Calculated properties

* manganese monogermanide (P6/mmm, No. 191), in the unit cell of MnSn: optB88-vdW+SOC total magnetic moment per atom 1.16 μ_B/atom [experiment: unstrained MnGe (cubic B20 (FeSi type), P213): saturation moment per atom 1 μB (ceramic, high-field magnetisation)]